{"formula": "Ta3CN2", "sg": "Imm2", "xc": "PBEsol", "d_max from Ta to its first coordination shell [angstrom]": 2.182}
{"formula": "In2Ga2P3Sb", "sg": "Pm", "xc": "PBE", "average nearest-neighbor distance at the 4-coordinate P site [angstrom]": 2.509}
{"formula": "alpha-MoSi2", "sg": "I4/mmm", "case": "-1% biaxial strain in the (110) plane", "xc": "PBE", "D(E) averaged from about 0.2 eV below to about 0.2 eV above E_F [states/eV per atom]": 0.083, "E_strain [meV per atom]": 4.756, "⟨σ_∥⟩ (tension positive) [GPa]": -5.619}
{"formula": "AgLiSb2F12", "sg": "R-3m", "case": "at 5 gigapascals", "xc": "PBEsol", "V/N [Å³/atom]": 15.5}
{"formula": "W3MoO12", "sg": "P4mm", "case": "-0.75% (001) biaxial strain", "xc": "PBE", "remark": "doubtful: the gap is so narrow that the bands may be crossed or inverted", "calculated energy gap [eV]": 0.10}
{"formula": "HZO", "sg": "Cmmm", "xc": "PBE", "V/N [Å³/atom]": 12.9}
{"formula": "Ru2Si5", "sg": "P4/mmm", "case": "on the lattice of Fe2Si5", "xc": "PBE", "D(E) averaged from about 0.4 eV below to about 0.4 eV above E_F [states/eV per atom]": 0.260}
{"formula": "gallium(III) phosphide", "sg": "P-6m2", "xc": "PBE", "D(E) averaged from about 0.2 eV below to about 0.2 eV above E_F [states/eV per atom]": 0.402, "mean Fermi velocity ⟨v_F⟩ [10⁵ m/s]": 10.31, "G_Hill [GPa]": 26.58, "isotropic Young's modulus in the Voigt–Reuss–Hill (VRH) scheme [GPa]": 70.64, "energy difference ΔE with respect to the zincblende phase [meV per atom]": 523.1, "ν_H": 0.329, "expt.": "GaP (F-43m): shear modulus = 55.3 GPa (isotropic average of measured elastic constants); GaP (zincblende, F-43m): Young's modulus = 142.9 GPa (isotropic polycrystal average), Poisson's ratio = 0.307"}
{"formula": "TiW2MoSi8", "sg": "Cmmm", "xc": "SCAN", "D(E) averaged from about 0.4 eV below to about 0.4 eV above E_F [states/eV per atom]": 0.244}
{"formula": "CoCuAl2", "sg": "Cmme", "case": "+1.5% (001) biaxial strain", "xc": "PET-OMAD-S (machine-learned potential)", "V/N [Å³/atom]": 12.4}
{"formula": "ScGe2SbTe5", "sg": "P3m1", "xc": "rev-vdW-DF2", "V/N [Å³/atom]": 29.2}
{"formula": "TaNbC2", "sg": "P-6m2", "case": "P-6m2 ordering, 62% unlike pairs", "xc": "LDA", "remark": "doubtful: it includes the strain energy of another functional's geometry", "E_form [eV per atom]": -0.21}
{"formula": "4H-silicon carbide", "xc": "PBEsol", "effective mass of electrons [m_e]": 0.35, "expt.": "electron mass = 0.36 m_e (4H, 300 K)"}
{"formula": "Ga2ScBN4", "sg": "P3m1", "case": "on the lattice of Ga2AlBN4", "xc": "r2SCAN+rVV10", "m_h* (harmonic average over directions) [m_e]": 0.646}
{"formula": "MoRuCuAl6", "sg": "I4mm", "xc": "PET-OMat-S (machine-learned potential)", "V/N [Å³/atom]": 17.2}
{"formula": "γ-copper iodide", "xc": "GW (G0W0@PBE)", "calculated energy gap [eV]": 1.75, "expt.": "band gap = 3.12 eV"}